Calculated properties

KBiHf2O6 [R3] by HSE12s → calculated smallest direct gap 5.277 eV
Mg3V2Se8 [R-3m] by TASK → calculated smallest direct gap 0.809 eV
NaLiWO4 [I-4] by WC → calculated smallest direct gap 5.223 eV
BaCa3Se4 [Cmmm], on the lattice of BaCa3S4 by mBJ → calculated smallest direct gap 2.505 eV
In2PbCl2Br2 [C2/m], +2.4% biaxial strain in the (001) plane, other dimensions held by DFT-LDA → calculated smallest direct gap 1.819 eV
KAg3ZrSe2S2 [Cmm2], (001) in-plane biaxial strain of +2% by HSE06 hybrid DFT → calculated smallest direct gap 2.936 eV, directionally averaged hole effective mass (harmonic mean) 0.834 m₀, E_strained − E_unstrained 3.696 meV per atom, average in-plane normal stress (+ tensile, − compressive) 1.041 GPa
NaH6PO6 [P212121], at 7.5 GPa by N12 → calculated smallest direct gap 6.400 eV
AsSCl [P-1] by MN15 → calculated smallest direct gap 4.859 eV
Mg2Zn2SeTe3 [P-4m2] by evGW0@PBEsol → calculated smallest direct gap 2.785 eV, median of the energy distribution of optical transitions 6.000 eV
Rb2Ag2HfS4 [C222] by TPSSh → calculated smallest direct gap 3.180 eV
SrPbTe2 [P4/mmm], in the unit cell of CaPbTe2 by HSE06 hybrid DFT → calculated smallest direct gap 1.401 eV
CO2 [P4_2/mnm], under 2 GPa by CAM-B3LYP → calculated smallest direct gap 12.20 eV
C12H12N2Te2 [P-1], -1.2% uniaxial strain parallel to [001] by r2SCAN+rVV10+SOC → calculated smallest direct gap 1.557 eV
AlN, sheared by +1.5% between the [1-100] and [11-20] axes by DFT (PBEsol) → calculated smallest direct gap 4.111 eV; vs measured: unstrained AlN (2H, P63mc): band gap 6.2 eV (direct)
Cu4Zn2SnGeSe8 [C2], under 0.5 GPa by TPSSh → calculated smallest direct gap 0.735 eV
C2H6Hg2O6Te2 [C2/c], under 6 GPa by DD-RSH-CAM → calculated smallest direct gap 3.545 eV
K2CdGe [Cmcm], under 3 GPa by HSE06 hybrid DFT → calculated smallest direct gap 0.623 eV
Rb3KCu2Sb2 [Pm], -1.2% uniaxial strain along [100] by HSE06 hybrid DFT → calculated smallest direct gap 1.816 eV
Pb2GeO4 [P21/c] by HSE06 hybrid DFT → calculated smallest direct gap 3.924 eV
rutile TiO2 by r2SCAN meta-GGA → calculated smallest direct gap 2.212 eV; vs measured: smallest direct gap 3.2 eV (rutile)
Ca3GeO [Imma], +0.75% uniaxial strain along [010] by r2SCAN meta-GGA → calculated smallest direct gap 0.355 eV; vs measured: unstrained Ca3GeO (Imma): band gap 0.8 eV (powder, diffuse reflectance)
C16H22Se8 [P-1] by r2SCANh (remark: doubtful) → calculated smallest direct gap 0.891 eV
Sc2Si4O11 [P-1], +1.6% uniaxial deformation along [100], cell otherwise fixed by evGW@r2SCAN → calculated smallest direct gap 8.301 eV
Rb2SbSeCl5 [I4mm], sheared by +2.25% between the [110] and [001] axes by mBJ → calculated smallest direct gap 1.111 eV
BiOF [R-3m], under 3 GPa by DFT-LDA → calculated smallest direct gap 3.048 eV; vs measured: BiOF (P4/nmm) at ambient pressure: band gap 3.6 eV (direct)
Sr2NaO2I [R-3m] by GW (G0W0@r2SCAN) → calculated smallest direct gap 3.410 eV
Y2CuAgSe4 [Pm] by HSE06 hybrid DFT → calculated smallest direct gap 2.419 eV
SrCu2GeS4 [I-42m], in the unit cell of CaCu2GeS4 by rSCAN → calculated smallest direct gap 1.792 eV
Hf3TiO8 [Pmmm], under 3 GPa by r2SCAN meta-GGA → calculated smallest direct gap 2.103 eV
InGa4P4Sb [Imm2] by PBEsol+D3(BJ) (remark: doubtful: the gap is so narrow that the bands may be crossed or inverted) → calculated smallest direct gap 0.092 eV
C5FeO5 [C2/c], at 1.5 GPa by DD-PBE0 → calculated smallest direct gap 6.540 eV
MgGeP2 [I-42d], at 6 GPa by MS2 → calculated smallest direct gap 1.551 eV; vs measured: MgGeP2 (sphalerite, F-43m) at ambient pressure: band gap 2.0 eV